Computed values

CuPt-type In0.5Al0.5P, ε_biax = -1.2% in the (0001) plane; DFT (PBEsol); a-axis length 3.961 angstrom; c 19.80 angstrom; ρ 3.771 g/cm3; average nearest-neighbor distance ⟨dNN⟩ 2.398 angstrom; shortest Al nearest-neighbour distance 2.353 angstrom; longest Al–X distance (X = first-shell neighbor) 2.401 angstrom
Li2NbBiO6 [R-3]; DFT (PBEsol); a-axis length 5.211 angstrom; c 14.31 angstrom; ρ 6.095 g/cm3; average nearest-neighbor distance ⟨dNN⟩ 1.972 angstrom
Hf2ZrC3 [Cmcm], -0.8% biaxial strain in the (001) plane; DFT (PBE); a-axis length 4.635 angstrom; lattice parameter b 13.90 angstrom; c 4.688 angstrom; ρ 10.64 g/cm3; average nearest-neighbor distance ⟨dNN⟩ 2.312 angstrom; shortest C nearest-neighbour distance 2.308 angstrom
triclinic Mo6 Pb1 S4 Se4 [P-1, no. 2], ε_biax = +0.5% in the (001) plane; DFT (PBE); a-axis length 6.724 angstrom; lattice parameter b 6.824 angstrom; c 6.771 angstrom; ρ 6.560 g/cm3; average nearest-neighbor distance ⟨dNN⟩ 2.490 angstrom; shortest Pb nearest-neighbour distance 2.898 angstrom
monoclinic Cd5 Mg1 S3 Te3 [Pm, no. 6], ε_biax = +2.4% in the (001) plane; DFT (PBE); a-axis length 7.786 angstrom; lattice parameter b 4.512 angstrom; c 10.54 angstrom; ρ 4.778 g/cm3; average nearest-neighbor distance ⟨dNN⟩ 2.639 angstrom; shortest Mg nearest-neighbour distance 2.487 angstrom
monoclinic Ni3 Pt1 Si4 [Pm, no. 6], under an applied pressure of 2.5 GPa; DFT (PBE); a-axis length 5.254 angstrom; lattice parameter b 3.420 angstrom; c 5.719 angstrom; ρ 7.812 g/cm3; average nearest-neighbor distance ⟨dNN⟩ 2.313 angstrom; shortest Pt nearest-neighbour distance 2.380 angstrom
monoclinic ordered Ge0.5Si0.5O2 [C2, no. 5], ε_biax = +0.75% in the (001) plane; DFT (PBEsol); a-axis length 8.978 angstrom; lattice parameter b 5.073 angstrom; c 8.412 angstrom; ρ 2.856 g/cm3; average nearest-neighbor distance ⟨dNN⟩ 1.688 angstrom; shortest Ge nearest-neighbour distance 1.759 angstrom
rhombohedral Al2 N7 Sc5 [R-3m, no. 166], +2% uniaxial strain parallel to [0001]; DFT (PBE); a-axis length 3.109 angstrom; c 54.22 angstrom; ρ 4.135 g/cm3; average nearest-neighbor distance ⟨dNN⟩ 2.197 angstrom; shortest Sc nearest-neighbour distance 2.243 angstrom; longest Sc–X distance (X = first-shell neighbor) 2.244 angstrom
cadmoselite (CdSe); DFT (PBEsol); a-axis length 4.296 angstrom; c 7.012 angstrom; ρ 5.672 g/cm3; average nearest-neighbor distance ⟨dNN⟩ 2.629 angstrom; vs measured: a = 4.3 Å (hexagonal, point group 6mm, single crystal), density = 5.74 g/cm³ (300 K)
hexagonal Al5 Ca3 V1 [P63/mmc, no. 194]; DFT (PBE); a-axis length 4.678 angstrom; c 21.53 angstrom
cubic Hf1 Se8 Sn3 [Pm-3m, no. 221], under an applied pressure of 8 GPa; DFT (PBEsol); a-axis length 6.454 angstrom; ρ 7.205 g/cm3; average nearest-neighbor distance ⟨dNN⟩ 2.727 angstrom; shortest Hf nearest-neighbour distance 2.692 angstrom; longest Hf–X distance (X = first-shell neighbor) 2.692 angstrom; volumetric change -10.06 %
tetragonal Hf1 O6 Sn1 Sr2 [P4/mmm, no. 123], under an applied pressure of 3 GPa; DFT-LDA; a-axis length 5.679 angstrom; c 4.039 angstrom; ρ 7.245 g/cm3; average nearest-neighbor distance ⟨dNN⟩ 2.175 angstrom; shortest O nearest-neighbour distance 2.004 angstrom; longest O–X distance (X = first-shell neighbor) 2.020 angstrom
trigonal Ga2 N1 P1 [P3m1, no. 156]; DFT (PBE); a-axis length 3.558 angstrom; c 17.64 angstrom; ρ 4.752 g/cm3; average nearest-neighbor distance ⟨dNN⟩ 2.099 angstrom
monoclinic Cd6 Se5 Te1 [Cm, no. 8], ε_biax = -0.8% in the (100) plane; DFT-LDA; a-axis length 22.55 angstrom; lattice parameter b 4.275 angstrom; c 6.983 angstrom; ρ 5.904 g/cm3; average nearest-neighbor distance ⟨dNN⟩ 2.615 angstrom; shortest Te nearest-neighbour distance 2.735 angstrom
tetragonal ordered Sn0.0625Ge0.0625Si0.875 [P-42m, no. 111]; DFT-LDA; a-axis length 5.484 angstrom; c 10.96 angstrom; ρ 2.945 g/cm3; average nearest-neighbor distance ⟨dNN⟩ 2.361 angstrom
tetragonal Ca1 O2 [I4/mmm, no. 139]; DFT (r2SCAN); a-axis length 3.268 angstrom; c 6.734 angstrom; ρ 3.327 g/cm3; average nearest-neighbor distance ⟨dNN⟩ 1.806 angstrom; vs measured: a = 3.55, c = 5.92 Å (C11), density = 3.23 g/cm³
Pb2CdSeTe2 [I4mm]; DFT (r2SCAN); a-axis length 4.455 angstrom; c 18.69 angstrom; ρ 7.709 g/cm3; average nearest-neighbor distance ⟨dNN⟩ 3.011 angstrom
R-phase BiFeO3, under an applied pressure of 20 GPa; DFT (PBE); a-axis length 5.470 angstrom; c 12.88 angstrom; ρ 9.343 g/cm3; average nearest-neighbor distance ⟨dNN⟩ 2.001 angstrom; shortest O nearest-neighbour distance 1.916 angstrom; longest O–X distance (X = first-shell neighbor) 2.345 angstrom; vs measured: BiFeO3 (R3c) at ambient pressure: density = 8.38 g/cm³ (bulk); BiFeO3 (R3c) at ambient pressure: a = 5.564, c = 13.835 Å (296 K, diffraction)
trigonal ordered Ga0.5Al0.5BN2 [P3m1, no. 156], ε_biax = +0.75% in the (0001) plane; DFT (PBEsol); a-axis length 2.877 angstrom; c 18.91 angstrom; ρ 4.272 g/cm3; average nearest-neighbor distance ⟨dNN⟩ 1.677 angstrom; shortest B nearest-neighbour distance 1.512 angstrom; longest B–X distance (X = first-shell neighbor) 1.744 angstrom
hexagonal In2 P2 Sr1 [P63/mmc, no. 194], +1.5% uniaxial strain parallel to [0001]; DFT (PBEsol); a-axis length 4.080 angstrom; c 18.01 angstrom; ρ 4.852 g/cm3; average nearest-neighbor distance ⟨dNN⟩ 2.709 angstrom; shortest Sr nearest-neighbour distance 3.060 angstrom; longest Sr–X distance (X = first-shell neighbor) 3.060 angstrom; vs measured: unstrained In2 P2 Sr1 (P63/mmc): a = 4.095, c = 17.812 Å (90 K, diffraction)
orthorhombic Mo3 S8 V1 [Pmm2, no. 25], ε_biax = +0.5% in the (010) plane; PBE+D3(BJ); a-axis length 3.164 angstrom; lattice parameter b 11.84 angstrom; c 5.488 angstrom; ρ 4.809 g/cm3; average nearest-neighbor distance ⟨dNN⟩ 2.378 angstrom; shortest V nearest-neighbour distance 2.342 angstrom
V7Ru6C8 [P6/m]; DFT (PBE); a-axis length 9.191 angstrom; c 2.889 angstrom
orthorhombic F4 O1 Rb1 V1 [Pnma, no. 62]; PBE+U; a-axis length 5.542 angstrom; lattice parameter b 6.381 angstrom; c 13.67 angstrom
orthorhombic C1 N3 Ta2 W2 [Imm2, no. 44], +2.4% uniaxial strain parallel to [100]; DFT (r2SCAN); a-axis length 3.003 angstrom; lattice parameter b 11.40 angstrom; c 5.028 angstrom; ρ 15.12 g/cm3; average nearest-neighbor distance ⟨dNN⟩ 2.192 angstrom; shortest C nearest-neighbour distance 2.179 angstrom